| formula | space group | case | method | mean atomic volume [Å³ per atom] | measured |
|---|---|---|---|---|---|
| MnSb2Te4 | R-3m | - | PBE | 31.7 | - |
| Li2NaSi | P63/mmc | - | r2SCAN | 20.4 | - |
| AgTlS | Pnma | - | optB86b-vdW | 23.6 | - |
| diboron trioxide | Pbcn | spin polarisation off | r2SCAN | 7.5 | B2O3 (P3121): volume = 9.05 Å³/atom (diffraction) |
| dirubidium pentafluoroaluminate | P4/mmm | - | r²SCAN+rVV10 | 17.6 | - |
| Mn2GeTcO6 | R3 | - | r²SCAN+U | 10.9 | - |
| HgRb2Cl2F2 | I4/mmm | - | r2SCAN | 25.0 | - |
| ErSeI | Pmmn | - | PBE | 40.0 | - |
| ScYSe2 | R-3m | spin polarisation off | r2SCAN | 22.1 | - |
| trisodium arsenide | P63cm | - | HSEsol | 24.3 | Na3As (P63/mmc): volume = 25.17 Å³/atom (diffraction) |
| GaPtTiLi | F-43m | - | r2SCAN | 14.4 | - |
| MnCd3Se4 | P-43m | - | r²SCAN+rVV10 | 27.5 | - |
| LaVON2 | Cmcm | - | PBE | 16.0 | - |
| TaNi2Te2 | Pnma | - | PBE | 22.0 | volume = 19.68 Å³/atom (diffraction) |
| Nb2Tm4O11 | P1 | - | PBE | 12.6 | - |
| YSbO4 | P2/c | - | LDA | 12.1 | - |